DFT results

We ran PET-OMAD-S (machine-learned potential) on w-boron nitride (-2% uniaxial strain along [11-20]) and found that its atomic volume is 5.8 Å³/atom. Experiment gives unstrained BN (F-43m) a volume of 5.91 Å³/atom (diffraction). When lithium nitrate (LiNO3) (space group #160) is calculated with PBE+D3(BJ), the atomic volume is 11.3 Å³/atom. When AgAu2 intermetallic (space group #63) (-1% biaxial strain in the (001) plane) is calculated with PET-MAD-S 1.6 (machine-learned potential), the atomic volume is 17.6 Å³/atom. We ran PET-MAD-S 1.6 (machine-learned potential) on defect chalcopyrite HgGa2Se4 (space group I-4) (-1% biaxial strain in the (001) plane) and found that its atomic volume is 25.9 Å³/atom. We ran PBE on barium titanium tin oxide (Ba2TiSnO6) (space group #25) (+0.75% biaxial strain in the (001) plane) and found that its atomic volume is 14.1 Å³/atom. When Zr2Ni8AgGa intermetallic (space group #160) (-1% biaxial strain in the (0001) plane) is calculated with SevenNet-l3i5 (machine-learned potential), the atomic volume is 13.1 Å³/atom. When SnSiO4 (space group #31) (-1% biaxial strain in the (001) plane) is calculated with rigid-ion Morse (force field), the atomic volume is 10.0 Å³/atom. We ran r²SCAN on fluorite zirconium dioxide (at 16 GPa) and found that its atomic volume is 10.4 Å³/atom. Experimentally, ZrO2 (Fm-3m) at ambient pressure has a volume of 10.99 Å³/atom (diffraction). When Mg5Se2Te3 (space group #12) is calculated with PET-OMAD-S (machine-learned potential), the atomic volume is 23.5 Å³/atom. We ran PBEsol on Hg2SeTe (space group P3m1) (+1% uniaxial strain along [11-20]) and found that its atomic volume is 31.7 Å³/atom. When gallium arsenide (Ga4As) (space group #215) is calculated with LDA, the atomic volume is 20.6 Å³/atom. We ran PBEsol on AgIn2 intermetallic (space group #225) and found that its atomic volume is 23.6 Å³/atom. As measured, AgIn2 (I4/mcm) has a volume of 22.17 Å³/atom (diffraction). We ran r2SCAN+rVV10 on ZnPb3O4 (space group P4mm) (+1% uniaxial strain along [100]) and found that its atomic volume is 17.9 Å³/atom. When AuAgHg2 intermetallic (space group #25) (-0.75% biaxial strain in the (001) plane) is calculated with PET-OMAD-S (machine-learned potential), the atomic volume is 18.6 Å³/atom. When Al2AsPO8 (space group #82) (+2.4% biaxial strain in the (001) plane) is calculated with PET-MAD-S 1.6 (machine-learned potential), the atomic volume is 16.4 Å³/atom. We ran PBE on HfFeCo3Ni3 intermetallic (space group #99) and found that its atomic volume is 12.1 Å³/atom. We ran PBE on Cd3Se2Te (space group #156) and found that its atomic volume is 32.0 Å³/atom. When Cd3HgS4 (space group Cm) is calculated with rev-vdW-DF2, the atomic volume is 25.8 Å³/atom. We ran PBEsol on antifluorite magnesium germanide (space group #225) and found that its atomic volume is 21.4 Å³/atom. We ran PET-OMat-S (machine-learned potential) on indium gallium aluminum antimonide (InGaAl2Sb4) (space group #8) (-1% uniaxial strain along [001]) and found that its atomic volume is 31.5 Å³/atom. We ran PET-OMat-S (machine-learned potential) on zirconium titanium chromium carbide (ZrTi2CrC4) (space group #12) (-1% biaxial strain in the (001) plane) and found that its atomic volume is 10.4 Å³/atom. When TaWRu3Co3 intermetallic (space group #99) (+0.75% biaxial strain in the (001) plane) is calculated with revTPSS, the atomic volume is 12.9 Å³/atom. When antimony(III) oxide (Sb2O3) (space group #132) is calculated with LDA, the atomic volume is 14.7 Å³/atom. As measured, Sb2O3 (Fd-3m) has a volume of 17.10 Å³/atom (diffraction). We ran LDA on HfTe (space group P-6m2) and found that its atomic volume is 22.2 Å³/atom. We ran PBEsol on Al2NP (space group #156) (-0.75% biaxial strain in the (0001) plane) and found that its atomic volume is 14.8 Å³/atom. We ran PBEsol on AlInPAs (space group #160) (+3% biaxial strain in the (0001) plane) and found that its atomic volume is 25.1 Å³/atom. We ran PET-OMat-S (machine-learned potential) on HfVSi4 (space group Amm2) and found that its atomic volume is 14.8 Å³/atom. When Au4Zn intermetallic (space group #166) (+1.2% biaxial strain in the (0001) plane) is calculated with MACE-MPA-0 (machine-learned potential), the atomic volume is 17.7 Å³/atom. We ran PET-OMat-S (machine-learned potential) on CoNbO4 (space group Cmmm) and found that its atomic volume is 10.7 Å³/atom. Experiment gives CoNbO4 (C2/m) a volume of 11.76 Å³/atom (diffraction). When β-yttrium pyrosilicate (space group #12) is calculated with PBE, the atomic volume is 13.3 Å³/atom. In experiments on it, the volume is 12.92 Å³/atom (280 K, diffraction). We ran rVV10 on Si2GeSn (space group #156) (-3% biaxial strain in the (0001) plane) and found that its atomic volume is 24.0 Å³/atom. When body-centered cubic iridium is calculated with PET-OMat-S (machine-learned potential), the atomic volume is 15.1 Å³/atom. When Ir (Fm-3m) is measured, the volume is 14.15 Å³/atom (diffraction).